Simulation summary

[PET-MAD-S 1.6+D3(BJ) (machine-learned potential)] Cd2SbPS6 (Cm): Hill-averaged shear modulus GH = 16.90 GPa, Young's modulus (Voigt–Reuss–Hill average) = 42.83 GPa, Poisson's ratio (Voigt–Reuss–Hill average) = 0.267
[GGA-PBEsol] HfSrSb4 (Aem2, no. 39), W_{Hf} center, 1 in 4 (remark: doubtful: it includes the strain energy of another functional's geometry): energy of substitution = 3.3 eV
[rev-vdW-DF2] ordered Ta0.25Nb0.75Ru, (010)-oriented film, about 12 Å thick (on the ordered crystal's own axes): density of states within about 0.2 eV of the Fermi energy = 0.943 states/eV per atom
[DFT-LDA] GaAl3TeSeS2 (P1, no. 1): calculated bandgap energy = 1.5 eV
[RPBE] Si3C (R3m, no. 160): density of states within about 0.2 eV of the Fermi energy = 0.183 states/eV per atom, Fermi velocity averaged over the Fermi surface = 6.416 10⁵ m/s
[GGA-PBE] Cd6SSe4Te (P3m1), neutral Cd vacancy (site 3 of 6), 36-atom cell: average nearest-neighbor outward relaxation at the defect site = -0.172 Å, maximum atomic displacement in the host lattice = 0.296 Å
[GGA-PBE] CoS2 (Pa-3), (001) surface, 10.8 Å film: calculated bandgap energy = 0.0 eV; vs experiment: bulk CoS2 (Pa-3): band gap = 0 eV (a metal, no gap)
[PBE0@PBE] PtHfS2Se2 (Pm, no. 6), two-dimensional crystal, 2 layers: calculated lowest direct bandgap = 2.038 eV